Simulation summary

At the r²SCAN level, a neutral Co vacancy in Hf2Co2Pt2ZnAl (P-4m2) (32-atom cell) shows a DOS within ~0.4 eV of EF of 0.293 states/eV per atom, a spin polarization near EF of 67.68 %, a M_tot per cell of 9.006 μB and a maximum spin magnetic moment on a single atom of 1.562 μB.

At the r²SCAN level, the point defect Cd_La (next to 3 H) in hexagonal La2Se2HF (P-6m2) (1/8 substitution) shows a computed widest gap in the density of states around EF of 1.986 eV and a computed E_LUMO − E_HOMO of 0.000 eV.

According to vdW-DF3-opt2, monoclinic Mg3S2Te (Cm) (remark: doubtful: it includes the strain energy of another functional's geometry) has a formation energy per atom of -1.30 eV/atom.

At the r2SCAN+SOC level, Zr substituting for Ta in Ta2PdS6 (C2/m) (1 in 6) (remark: doubtful: it includes the strain energy of another functional's geometry) shows a substitution energy of -0.90 eV.

According to PET-OMat-S (machine-learned potential), the point defect Ag_Pd (site 1 of 4) in tetragonal Pd9CuSn2 (P4/mmm) (1/18 substitution) has a substitution energy of -0.04 eV.

According to sX-LDA, the point defect P_O (site 2 of 4) in carlfriesite (CaTe3O8) (1/16 substitution) has a computed widest gap in the density of states around EF of 1.327 eV, a computed E_LUMO − E_HOMO of 1.327 eV, a M_tot per cell of 1 μB and a maximum spin magnetic moment on a single atom of 0.379 μB.

At the r²SCAN level, a (100)-oriented tetragonal BaIr2GaSn surface (P4/nmm) (film 4.4 angstroms in thickness) (remark: doubtful) shows a work function Φ of 2.85 eV.

In experiments on Ba5P4 (Cmce), a = 16.521, b = 8.342, c = 8.422 Å (on the paper's own axes). According to r²SCAN, orthorhombic Ba5P4 (Cmce) has a lattice constant a of 16.63 angstrom, a unit-cell edge length b of 8.396 angstrom and a unit cell dimension c of 8.482 angstrom.

According to GGA-PBEsol, a (11-20)-oriented hexagonal Ti4AuC2Sb surface (P-6m2) (film 6.2 angstroms in thickness) has a DOS within ~0.2 eV of EF of 0.698 states/eV per atom.

At the SevenNet-0 (machine-learned potential) level, trigonal Pt2PdTe6 (P-31m) shows a volume per atom of 25.9 Å³/atom.

According to HSE06, orthorhombic SrMg5In6 (Cmmm) (remark: doubtful: it includes the strain energy of another functional's geometry) has a formation energy per atom of -0.17 eV/atom.

At the GGA-PBEsol level, a (010)-oriented monoclinic Au4Sn2Bi3 surface (C2/m) (film 6.3 angstroms in thickness) shows a work function Φ of 4.29 eV.

At the r²SCAN level, a (101)-oriented tetragonal MoPt surface (P4/mmm) (film 4.5 angstroms in thickness) shows a specific surface energy of 2.21 J m⁻².

According to MS2, monoclinic SnGe2Si2C (Cm) has a DOS within ~0.4 eV of EF of 0.157 states/eV per atom.

At the PET-MAD-S 1.6 (machine-learned potential) level, rhombohedral Ti2CuAl4 (R3m) shows a formation energy per atom of -0.09 eV/atom.

At the r²SCAN level, the point defect Ni_Co (site 2 of 3) in tetragonal NbCo5Al4 (P4/mmm) (1/20 substitution) shows a lattice constant a of 2.791 angstrom, a unit cell dimension c of 15.12 angstrom, a mean dopant–neighbour distance over the 13 closest atoms of 2.665 angstrom and a change in average atomic volume of 0.099 %.

In experiments on bulk Cu3Sn (Cmcm), the band gap is 0 eV (metallic, no gap). At the r2SCAN+SOC level, a (001)-oriented epsilon-Cu3Sn surface (Pmmn) (film 14.3 angstroms in thickness) shows a computed band gap of 0.00 eV.

According to SevenNet-l3i5 (machine-learned potential), a (100)-oriented tetragonal Na5HCl4 surface (I4/mmm) (film 7.8 angstroms in thickness) has a specific surface energy of 0.30 J m⁻².

At the r2SCAN+SOC level, Cd substituting for Pd (11-fold site) in ZrPd6Si4 (P-6m2) (1 in 36) (remark: doubtful: it includes the strain energy of another functional's geometry) shows a substitution energy of 1.95 eV.

According to SevenNet-l3i5 (machine-learned potential), a (11-20)-oriented surface of rhombohedral calcium ruthenium trioxide (CaRuO3) (R-3c) (film 5.5 angstroms in thickness) has a specific surface energy of 0.90 J m⁻².

At the HSE06 level, a (100)-oriented orthorhombic CdHg2SeTe2 surface (Imm2) (film 4.5 angstroms in thickness) shows an E_vac − E_CBM of 3.80 eV.

At the HSE06 level, tetragonal ordered Sc0.875In0.125N (P4/mmm) shows a formation energy per atom of -1.79 eV/atom.

At the r²SCAN level, PbTi2SnO6 (Amm2) shows an incompressibility of 75 GPa.

At the HSEsol level, a neutral manganese antisite on the yttrium site in Cr1 Mn1 O6 Y2 (P2₁/c) (periodic cell with 40 atoms) (remark: not the ground state) shows a M_tot per cell of 32 μB and a maximum spin magnetic moment on a single atom of 4.366 μB.